Computed values

orthorhombic SnSe in Pnma, two-dimensional structure, layer count 1 / r2SCAN+rVV10 / ionization energy: 4.46 eV; vs experimental value: SnSe (orthorhombic (GeS-type, Pnma)): ionisation energy = 4.92 eV ((100) face, XPS secondary cut-off)
GeSSe in P3m1, two-dimensional structure, layer count 1 / HSE03 / calculated band gap: 0.56 eV
Si2N2O in Cmc2_1, (110) surface, 18.9-Å-thick slab / DFT-PBE / mean distance to the nearest neighbour: 1.669 Å / distance between the film's outermost nuclei: 17.32 Å / shortest distance between two atoms: 1.613 Å
WHfO4 in Cmmm, (010) surface, 10.5-Å-thick slab / RPBE / surface energy: 0.71 J/m2
Sn4Pb2Se3Te3 in P2/m, (110) surface, 3.8-Å-thick slab / DFT-PBEsol / ionization energy: 4.45 eV
SnBaF4 in P4/nmm, two-dimensional structure, layer count 1 / PBEsol+D3 / electron affinity: 1.46 eV
Sn3S2O4, two-dimensional structure / DFT-PBE / ionization energy: 7.48 eV
PbSi3C3Sn, neutral antisite Sn on the Pb sublattice in a sheet, vs. pure elements, 32 atoms/cell / PBE+D3 (remark: doubtful: it includes the strain energy of another functional's geometry) / formation energy: -0.32 eV
β-InSe, two-dimensional structure, layer count 1 / SevenNet-0+D3(BJ) (machine-learned potential) / cleavage energy: 0.29 J/m2
InGaZnO4 in R3m, (11-20) surface, 8.2 Å film / MACE-MPA-0 (machine-learned potential) / surface energy: 1.01 J/m2
CaCN2 in C2/m, neutral C vacancy defect, biaxial ε∥ = -0.5% on (0001), 32 atoms/cell / WC (remark: doubtful) / net spin moment of the cell: 2 μB
hexagonal antiperovskite Ba3LiN, neutral Li vacancy defect, 30-atom supercell / DFT-PBEsol / density of states within about 0.4 eV of the Fermi level: 0.839 states/eV per atom
orthorhombic WP2, (010) surface, 22.2-Å-thick slab / DFT (LDA) / mean distance to the nearest neighbour: 2.264 Å / distance between the film's outermost nuclei: 21.21 Å / shortest distance between two atoms: 2.141 Å
3C-SiC in F-43m, Ga substituting for Si, 1 out of 27 / DFT-PBEsol (remark: doubtful: the moment doesn't fit the electron count, so bands are partly filled on this k-mesh) / net spin moment of the cell: 0.777 μB / largest spin moment on one atom: 0.048 μB
rock-salt RbBr / DFT-PBEsol / volume: 40.0 Å³/atom; vs experimental value: volume = 40.65 Å³/atom (diffraction)
ordered Al0.5Ga0.5N in P3m1 / DFT-PBEsol / density: 4.742 g/cm³ / mean distance to the nearest neighbour: 1.909 Å / mean distance from Al to its 4 nearest neighbours: 1.904 Å / mean distance from Ga to its 4 nearest neighbours: 1.940 Å
ordered HgS0.5Te0.5 in R3m / r2SCAN+D3(BJ) (remark: doubtful: it includes the strain energy of another functional's geometry) / formation energy: -0.16 eV/atom
fluorite-type CuAl2, (110) surface, 10.1-Å-thick slab / rSCAN (remark: doubtful: it includes the strain energy of another functional's geometry) / surface energy: 1.39 J/m2
ordered In0.5Ga0.5Se, neutral Ga vacancy defect in a sheet, 32-atom supercell / DFT-PBE / work function: 5.67 eV
Si5C in I-4m2 / DFT-r2SCAN / density of states within about 0.4 eV of the Fermi level: 0.049 states/eV per atom
Ge3SiO8 in P2/m, neutral Si vacancy, 48-atom cell / DFT-PBE / mean outward shift of the defect site's first shell of neighbours: 0.167 Å / largest shift of a host atom: 0.247 Å
TiCrC2 in R-3m, P substituting for C, 1 in 14 / DFT-PBE (remark: doubtful: the cells may be in different spin or electronic states, so their differences needn't come from the stated change) / net spin moment of the cell: 0.003 μB
OsNi3B4 in Pm / DFT (LDA) (remark: doubtful: it includes the strain energy of another functional's geometry) / formation energy: -0.23 eV/atom
NiPdGe in Amm2, (010) surface, 11.1-Å-thick slab / DFT-PBE / mean distance to the nearest neighbour: 2.400 Å / distance between the film's outermost nuclei: 9.771 Å / shortest distance between two atoms: 2.322 Å
ordered GaTe0.5Se0.5, two-dimensional structure / LAK (remark: doubtful) / ionization energy: 5.70 eV
1T-SnSe2 in P-3m1, sheet, 3 layers / LAK / electron affinity: 5.04 eV; vs experimental value: SnSe2 (P-3m1): electron affinity = 5.18 eV (n-type)
PdAl, (001) film, about 7 Å thick, with Pt for the outermost Al / DFT-PBE / calculated band gap: 0.00 eV
Os4LaAs12 in Im-3, P substituting for As, 1 out of 24 / DFT-r2SCAN / lattice constant a: 8.557 Å / mean distance from the doped site to its 4 nearest neighbours: 2.452 Å / change in volume per atom: -0.651 %
ordered Cd0.5Zn0.5O in Pmn2_1, (010) surface, 12.2-Å-thick slab / DFT-PBEsol / work function: 5.57 eV
Ge3C in R3m, (11-20) surface, 3.6-Å-thick slab / DFT (LDA) / surface energy: 0.67 J/m2
InGaAl2O6 in R3 / DFT-PBEsol / shear modulus (Hill average): 101.3 GPa / Young's modulus (Hill average): 262.0 GPa / highest zone-centre vibration of the computed cell: 677.9 cm⁻¹ / energy of mixing from InAlO3 and GaAlO3 in the R32 structure: 3.790 meV/atom / Poisson's ratio (Hill average): 0.293 / longitudinal speed of sound in a polycrystal: 7.813 km/s
KCl, (110)-oriented film, ca. 11 Å thick, outermost potassium exchanged for silver / DFT-PBE / electron affinity: 4.73 eV